Calculated properties

CdZn₃Se₂Te₂ [No. 6] by DFT-r2SCAN → lattice parameter a 5.965 Å, lattice parameter b 4.226 Å, c-axis lattice parameter 8.551 Å, crystallographic density Dx 5.559 g/cm^3, nearest-neighbor distance averaged over all atoms 2.535 Å, lattice parameter β (conventional cell) 90.25 °
NbMoN₂ [No. 25] by DFT-PBEsol → lattice parameter a 2.833 Å, lattice parameter b 2.886 Å, c-axis lattice parameter 5.001 Å, crystallographic density Dx 8.809 g/cm^3, nearest-neighbor distance averaged over all atoms 2.185 Å, distance from nitrogen to the closest atom in its first coordination shell 2.180 Å
V₄Fe₄CO [No. 47], at the lattice parameters of Mn₄Fe₄CO by DFT-PBEsol → magnetization M 0.36 μB/atom
VWN2 [Imm2], +1% biaxial strain in the (010) plane by DFT-PBEsol → volume per atom 9.4 Å^3/atom
gray arsenic [No. 166] by DFT (LDA) → B0 64 GPa [experiment: bulk modulus 63.1 GPa (298 K)]
Rb₂PbSnCl₆ [No. 123] by revPBE+D3(BJ) → formation energy from the elements -1.60 eV per atom
MnZn [No. 221] by CHGNet 0.3.0 (machine-learned potential) → polycrystalline shear modulus in the Voigt-Reuss-Hill approximation 25.46 GPa, modulus of elasticity (Hill average) 62.20 GPa, elastic stiffness constant C11 47.78 GPa, elastic stiffness constant C12 31.97 GPa, elastic stiffness constant C44 52.70 GPa, Poisson's ratio from the Hill-averaged bulk and shear moduli 0.222
Nb₃Co₈Al [No. 160] by DFT-r2SCAN (remark: doubtful: it includes the strain energy of another functional's geometry) → formation energy from the elements -0.12 eV per atom
tetragonal Ba122 [No. 139], -1.5% biaxial (001) strain at constant perpendicular cell length by revPBE (remark: doubtful) → DOS near EF (about ±0.2 eV) 0.693 states/eV per atom
Ti₂SiGe₃ [No. 20] by WC → theoretical band gap 0.00 eV
PbSn [No. 221] by PW91 (remark: doubtful: it includes the strain energy of another functional's geometry) → formation energy from the elements 0.08 eV per atom
Sr₂TiRuO₆ [No. 87], (110)-plane biaxial strain: -3% by SevenNet-0 (machine-learned potential) → strain energy 21.32 meV/atom, mean in-plane normal stress in the tension-positive convention -9.720 GPa
Sn₃HfZr₂O₉ [No. 65] by DFT-PBEsol → formation energy from the elements -2.41 eV per atom
Mg₃SSeTe [No. 156] by PET-OMat-S (machine-learned potential) → volume per atom 27.9 Å^3/atom
calcium hexaboride [No. 221] by DFT-PBE → volume per atom 10.2 Å^3/atom [experiment: volume 10.21 Å³/atom (diffraction)]
niobium dioxide [No. 194] by DFT (LDA) → volume per atom 11.9 Å^3/atom [experiment: NbO2 (I41/a): volume 11.69 Å³/atom (diffraction)]
CdZn9 [Amm2], +1.5% biaxial strain in the (001) plane, other dimensions held by DFT-r2SCAN (remark: doubtful: the k-mesh, or the interpolation on it, may be too coarse) → DOS near EF (about ±0.2 eV) 0.240 states/eV per atom
wurtzite gallium phosphide [No. 186] by PET-MAD-S 1.6 (machine-learned potential) → volume per atom 20.2 Å^3/atom [experiment: GaP (F-43m): volume 20.24 Å³/atom (diffraction)]
PbHg₂SeTe₂ [No. 44] by DFT (LDA) (remark: doubtful) → hole eff. mass (directional harmonic avg.) 0.310 m_e
indium nitride [No. 216], (001)-plane biaxial strain: -2.4% by GFN1-xTB (tight binding) (remark: without LO-TO splitting) → highest-frequency Γ mode without LO–TO splitting 436 cm^-1 [experiment: InN (F-43m): highest zone-centre phonon 457 cm⁻¹ (film, Raman scattering)]
Mg₂TiGeO₆ [No. 146] by BLYP (remark: doubtful: it includes the strain energy of another functional's geometry) → formation energy from the elements -2.62 eV per atom
LiZr₂NiIn [No. 65], +1% biaxial (001) strain at constant perpendicular cell length by DFT (LDA) → DOS near EF (about ±0.2 eV) 0.829 states/eV per atom, strain energy 1.783 meV/atom, mean in-plane normal stress in the tension-positive convention 1.661 GPa
Mn₂NCl [No. 115] by PW91 → DOS near EF (about ±0.2 eV) 0.637 states/eV per atom, mean Fermi speed 2.328 10⁵ m/s, electron spin polarization in an energy window around EF -43.69 %, largest single-site spin moment (m_max) 2.801 Bohr magnetons
Sn₆Si₅C [No. 156] by PET-MAD-S 1.6 (machine-learned potential) (remark: without LO-TO splitting) → highest-frequency Γ mode without LO–TO splitting 580 cm^-1